When Cd1 Fe6 Ge6 [Cmcm, orthorhombic] is calculated with DFT-PBE, the net moment is 0.83 μB/atom.
When ordered Mn<sub>3</sub>Sn<sub>0.5</sub>Ge<sub>0.5</sub>C [P4/mmm, tetragonal] is calculated with DFT-PBE, the net moment is 0.65 μB/atom. Experimentally, Mn3Sn0.5Ge0.5C (alloy, Pm-3m) has a saturation moment per atom of 0.144 μB (1.8 K, isothermal magnetization M(H)).
When B3 C1 Cr1 Lu1 [Pbam, orthorhombic] is calculated with DFT-PBE, the net moment is 0.00 μB/atom.
When CsCl-type MnRh (+2% biaxial strain in the (001) plane, other dimensions held) is calculated with revPBE, the net moment is 2.07 μB/atom.
We ran DFT-r2SCAN on vanadium dioxide [I4<sub>1</sub>/a, tetragonal] (on the lattice of NbO2) and found that its net moment is 0.33 μB/atom.
When Fe4 O8 Sr2 Y1 [Cmmm, orthorhombic] is calculated with DFT-r2SCAN, the net moment is 0.06 μB/atom.
We ran DFT-PBE on HfTiN2 [P-6m2] (-2% biaxial strain in the (10-10) plane) and found that its net moment is 0.14 μB/atom.
When alabandite (manganese sulfide) is calculated with DFT (LDA) (remark: not the ground state), the net moment is 1.73 μB/atom.
When Ba3ZnCrO6 [R-3c] is calculated with PBE+U, the net moment is 0.00 μB/atom.
When Fe2 Pd1 [C2/c, monoclinic] is calculated with DFT-PBE, the net moment is 1.93 μB/atom.
We ran LAK on Fe1 O3 P1 [R3m, rhombohedral] (-1.5% biaxial strain in the (0001) plane) and found that its net moment is 0.00 μB/atom.
When As1 Mn1 Pd1 [P-62m, hexagonal] is calculated with LAK, the net moment is 1.36 μB/atom.
When Hf1 S1 Se3 V1 [P3m1, trigonal] is calculated with PBE+D3(BJ), the net moment is 0.17 μB/atom.
When Hf1 O6 Ru1 Sr2 [I4/m, tetragonal] (+2% biaxial strain in the (100) plane, other dimensions held) is calculated with RPBE, the net moment is 0.20 μB/atom.
When Ba1 Cr4 Mn3 O12 [Im-3, cubic] is calculated with PBE+U, the net moment is 1.15 μB/atom.
We ran DFT-r2SCAN on cuprous chromite [C2/m, monoclinic] (+0.8% uniaxial strain along [001]) and found that its net moment is 0.00 μB/atom.
We ran DFT-PBE on Ni3Fe [Pmmn] (+1% biaxial strain in the (001) plane) and found that its net moment is 1.16 μB/atom. When unstrained Ni3Fe (Pm-3m) is measured, the saturation moment per atom is 1.183 μB (magnetic induction).
When Ba2MnCdO4 [P4/mmm] (-2.4% biaxial strain in the (001) plane) is calculated with DFT-PBEsol, the net moment is 0.00 μB/atom.
When O6 Ru1 Sr2 Ti1 [P4/mmm, tetragonal] is calculated with DFT-PBEsol (remark: doubtful), the net moment is 0.05 μB/atom.
We ran DFT-PBEsol on HfVN2 [P4/mmm] (spins alternating (100) planes) and found that its net moment is 0.00 μB/atom.
When Mg5Cu2O7 [C2/m] is calculated with DFT-r2SCAN, the net moment is 0.14 μB/atom.
We ran LDA+U on F4 Li1 Ni1 Tl1 [I4mm, tetragonal] and found that its net moment is 0.29 μB/atom.
We ran DFT-r2SCAN on Fe1 Ru2 Si1 [Fm-3m, cubic] (on the lattice of Ru2GeSi) and found that its net moment is 1.03 μB/atom.
We ran DFT-PBEsol on PdCo2Ni [P21/m] (+1% biaxial strain in the (100) plane) and found that its net moment is 1.09 μB/atom.
When Co1 Li2 Mn3 O8 [R3m, rhombohedral] (+0.5% biaxial strain in the (0001) plane) is calculated with BLYP+U, the net moment is 0.43 μB/atom.
When IrCo2 [P-3m1] is calculated with DFT-PBEsol (remark: not the ground state), the net moment is 1.11 μB/atom.
When a 2D form of Se4 V1 Zr1 is calculated with DFT-HSE06, the net moment is 0.20 μB/atom.
We ran DFT-r2SCAN on CoMn3Te4 [C2/m] and found that its net moment is 0.34 μB/atom.
When Ba2 O6 Ru1 Ta1 [P4/mmm, tetragonal] (-3% uniaxial strain along [100], other dimensions held) is calculated with DFT-r2SCAN, the net moment is 0.11 μB/atom.
We ran DFT-r2SCAN on MnZnS2 [Cm] (+2% biaxial strain in the (010) plane) and found that its net moment is 0.00 μB/atom.
When F7 K2 Mn2 [Imma, orthorhombic] is calculated with PBE+U, the net moment is 0.82 μB/atom.
When L10 MnGa (+1.5% biaxial strain in the (001) plane) is calculated with DFT (LDA), the net moment is 1.26 μB/atom.